DFT results

We ran HSE06+D3 on C11H13ClN2O in P-1 and found that its lattice constant a is 7.182 Å, its lattice constant b is 8.591 Å, its lattice constant c is 9.779 Å, its density is 1.389 g/cm³, its mean distance to the nearest neighbour is 1.155 Å and its shortest distance from O to its first shell of neighbours is 1.004 Å. In the lab, it shows a = 7.348, b = 8.642, c = 9.832 Å (single crystal, 296 K, single-crystal X-ray diffraction, on the paper's own axes).
When Br5 Rb2 V1 in I4mm (uniaxial strain ε = -0.8% along [001]) is calculated with SevenNet-l3i5 (machine-learned potential), the volume is 38.2 Å³ per atom.
We ran r2SCAN on Co2 Cu1 Hf4 in R$\bar{3}$m and found that its density of states within about 0.2 eV of the Fermi level is 0.889 states/eV per atom.
We ran CHGNet 0.3.0 (machine-learned potential) on rock salt ThN and found that its bulk modulus is 205 GPa. Experiment gives ThN (Fm-3m) a bulk modulus of 175 GPa (298 K).
When Cr1 F2 Sn2 Te2 in P$\bar{4}$m2 is calculated with HSEsol (remark: not the ground state), the calculated band gap is 0.00 eV.
When Cd3 Se3 Sn2 Te2 in R$\bar{3}$m (cell parameters taken from Sn$_{2}$Ge$_{3}$Se$_{3}$Te$_{2}$) is calculated with r2SCAN, the calculated band gap is 0.00 eV.
When Au1 Ru2 Y3 in P4/mmm is calculated with PBEsol+SOC, the calculated band gap is 0.00 eV.
We ran PBEsol on ullmannite-type IrBiS (uniaxial strain ε = -3.6% along [001]) (remark: doubtful) and found that its hole mass (harmonic mean over directions) is 0.398 m_e.